First-principles data

1. ordered Mg0.5Hg0.5Se [I-42d, tetragonal]: HSE06 computed direct gap E_g^dir 1.65 eV
2. Mg(HCO2)2 [P21/c]: HSE06 computed direct gap E_g^dir 6.83 eV
3. Cs2RbAgTe2 [Cmcm]: HSE06 computed direct gap E_g^dir 1.82 eV
4. monoclinic ferroelectric tin thiohypodiphosphate: HSE06 computed direct gap E_g^dir 2.73 eV, computed E_g (with SOC) 2.54 eV
5. SnPO3F (tin(II) monofluorophosphate) [Pnma, orthorhombic]: HSE06 computed direct gap E_g^dir 4.91 eV
6. ZnAlAsSe [R3m]: HSE06 computed direct gap E_g^dir 2.36 eV, volumetric mass density 4.44 g/cm^3
7. NiCr2S4 [C2/m, monoclinic]: HSE06 computed direct gap E_g^dir 1.39 eV
8. WOBr4 (tungsten oxytetrabromide) [I4, tetragonal]: HSE06 computed direct gap E_g^dir 1.81 eV, computed E_g (with SOC) 1.58 eV
9. Ca3GeO [C2221, orthorhombic]: HSE06 computed direct gap E_g^dir 1.01 eV, volumetric mass density 3.26 g/cm^3, energy above the lowest-energy combination of other phases 21 meV/atom [measured: Ca3GeO (Imma): optical gap 0.8 eV (from a Tauc plot for a direct gap, at room temperature, by diffuse reflectance, on a pressed powder)]
10. LiAlF4 [P21/c]: PBEsol computed direct gap E_g^dir 7.57 eV
11. Ca3SbN [P63/mmc]: HSE06 computed direct gap E_g^dir 1.73 eV, volumetric mass density 3.63 g/cm^3, energy above the lowest-energy combination of other phases 23 meV/atom
12. Na7LiO4 [R3m]: r²SCAN computed direct gap E_g^dir 2.65 eV
13. Rb2PtH3I3 [P31m, trigonal]: HSE06 computed direct gap E_g^dir 4.22 eV
14. K2SeS4 [C2/m]: r2SCAN+rVV10 computed direct gap E_g^dir 1.93 eV
15. Ba2FeNbO6 [P4/mmm]: HSE06 computed direct gap E_g^dir 3.19 eV
16. Cs2YAcS4 [R-3m, rhombohedral]: HSE06 computed direct gap E_g^dir 3.56 eV
17. In(NH3)2F3 [C2/m, monoclinic]: HSE06 computed direct gap E_g^dir 6.69 eV
18. TlSbS2 (thallium antimony sulfide) [Cm, monoclinic]: HSE06 computed direct gap E_g^dir 0.48 eV [measured: TlSbS2 (P-1): smallest direct gap 1.69 eV (300 K, reflectivity)]
19. BaHI (barium hydride iodide) [P4/nmm, tetragonal]: HSE06 computed direct gap E_g^dir 3.67 eV
20. BaMgSe2 [Cmc21, orthorhombic]: HSE06 computed direct gap E_g^dir 3.17 eV
21. CsPbBi [Imm2]: HSE06 computed direct gap E_g^dir 0.72 eV
22. CuScS2 [P3m1, trigonal]: r²SCAN computed direct gap E_g^dir 1.73 eV [measured: smallest direct gap 2.3 eV (optical absorption)]
23. cubic BaCl2 [Fm-3m]: HSE06 computed direct gap E_g^dir 6.92 eV
24. ordered Cs0.5Rb0.5Cl [P4/mmm, tetragonal]: HSE06 computed direct gap E_g^dir 6.63 eV
25. NaLu2AgO4 [P-3m1]: r²SCAN computed direct gap E_g^dir 3.24 eV
26. CaZnF4 [I41/a]: HSE06 computed direct gap E_g^dir 7.76 eV
27. YGaO3 [R3c]: HSE06 computed direct gap E_g^dir 5.76 eV
28. Tl2HfCl6 (thallium hafnium chloride) [Fm-3m, cubic]: HSE06 computed direct gap E_g^dir 5.25 eV
29. KGeSiH [C2/m]: HSE06 computed direct gap E_g^dir 1.83 eV
30. La2SnS4 [Cc, monoclinic]: r2SCAN+rVV10 computed direct gap E_g^dir 1.89 eV
31. cubic perovskite rubidium lead trichloride [Pm-3m, cubic]: HSE06 computed direct gap E_g^dir 2.65 eV
32. Tl2PoO3 [Pnma, orthorhombic]: HSE06 computed direct gap E_g^dir 2.47 eV, computed E_g (with SOC) 2.09 eV